Calculated properties

Formula	Symmetry	Case	experiment	Method	Remark	Result
YRu2In2C	P4/mmm	-	-	HSE	-	density of states within about 0.2 eV of the Fermi level 0.373 states/eV per atom; shear modulus (Hill average) 85.74 GPa; Young's modulus (Hill average) 215.7 GPa; elastic constant C11 312.5 GPa; elastic constant C12 117.6 GPa; elastic constant C13 85.39 GPa
C1 Ga1 Hf2	R3̄m, rhombohedral	-	-	GGA-PBEsol	-	lowest optical phonon at the zone centre (negative if imaginary) 117.8 cm⁻¹; resistivity from phonons at 300 K (in the basal plane) 12.03 μΩ cm; resistivity from phonons at 300 K (along c) 41.76 μΩ cm; electron-phonon coupling constant λ 0.275; electrons' mean free path at 300 K 11.04 nm
A7 Sb	-	-	volume = 29.96 Å³/atom (4 K, diffraction)	r²SCAN	-	volume 31.7 Å³ per atom
SnGe6Si	P3m1	-	-	HSE	-	energy of formation 0.07 eV per atom
Li2 O1	Fm3̄m, cubic	+1.6% [110] uniaxial strain	unstrained Li2 O1 (Fm-3m): band gap = 8.0 eV (single crystal)	MS-PBEl	-	calculated band gap 5.43 eV
Al1 C1 N1 Zr1	R3m, rhombohedral	-	-	DFT-LDA	doubtful: it includes the strain energy of another functional's geometry	energy of formation -0.96 eV per atom
Co2 Ir1 Si3	P4/mmm, tetragonal	-	-	BLYP	doubtful: it includes the strain energy of another functional's geometry	energy of formation 0.00 eV per atom
CdZnSn2Sb4	I-4	-	-	SevenNet-l3i5 (machine-learned potential)	-	energy of formation -0.05 eV per atom
O8 Sr3 Ta1 V1	R3m, rhombohedral	-	-	HSE	-	calculated band gap 5.53 eV
As1 In4 N1 P1 Sb1	Cm, monoclinic	+0.75% [010] uniaxial strain	-	r²SCAN	-	lattice constant a 13.72 Å; lattice constant b 4.182 Å; lattice constant c 7.222 Å; density 5.723 g/cm³; mean distance to the nearest neighbour 2.424 Å; shortest distance from P to its first shell of neighbours 2.552 Å
Al2 Ba1 Ge1 In1	Imm2, orthorhombic	-	-	SevenNet-l3i5 (machine-learned potential)	-	volume 25.1 Å³ per atom
Hg2 P4 Si1 Sn1	I4̄, tetragonal	-	-	GGA-PBEsol	-	energy of formation -0.05 eV per atom
C1 Mg1 Mn1 Ni2	P4/mmm, tetragonal	-	-	DFT-LDA	not the ground state	volume 10.6 Å³ per atom
Ba1 Mn2 Sn2	I4/mmm, tetragonal	-	-	GGA-PBEsol	-	lowest optical phonon at the zone centre (negative if imaginary) 25.86 cm⁻¹
C2 Ca1 N4 Zn1	R3̄m, rhombohedral	(2+2) SL	-	PET-OMat-S (machine-learned potential)	-	energy of formation -0.49 eV per atom
C4 Ta1 Ti2 V1	P2/m, monoclinic	-	-	RPA@r2SCAN	doubtful: it includes the strain energy of another functional's geometry	energy of formation -0.78 eV per atom
Ba1 Co1 Rh1 Sb2	I4̄m2, tetragonal	-	-	WC	-	energy of formation -0.45 eV per atom
Au1 In1 Te4	C2/m, monoclinic	(001) in-plane biaxial strain of +1.5%	-	GGA-PBEsol	-	lowest optical phonon at the zone centre (negative if imaginary) -46.67 cm⁻¹
In1 N5 Sc2 Y2	Immm, orthorhombic	-	-	GGA-PBEsol	-	bulk modulus 184 GPa
Pt1 Si2 Ti2	P4/mbm, tetragonal	-	-	GGA-PBEsol	-	density of states within about 0.2 eV of the Fermi level 0.617 states/eV per atom; shear modulus (Hill average) 105.3 GPa; Young's modulus (Hill average) 265.0 GPa; elastic constant C11 343.3 GPa; elastic constant C12 131.9 GPa; elastic constant C13 125.6 GPa
Ga1 Hf1 Ta1 Zn1	I4̄m2, tetragonal	-	-	GGA-PBEsol	-	elastic constant C13 112.7 GPa; elastic constant C33 199.4 GPa; elastic constant C44 114.4 GPa; Poisson's ratio (Hill average) 0.301; longitudinal speed of sound in a polycrystal 4.372 km/s; transverse speed of sound in a polycrystal 2.331 km/s
In1 Sn1 Te1	R3̄m, rhombohedral	-	-	r2SCAN0+SOC	-	calculated band gap 0.86 eV
CaCu2C2	Fddd	-	-	GGA-PBEsol	-	volume 12.1 Å³ per atom
Ca1 Cu1 Ni1 Si2	I4̄m2, tetragonal	-	-	SOGGA11	-	volume 17.0 Å³ per atom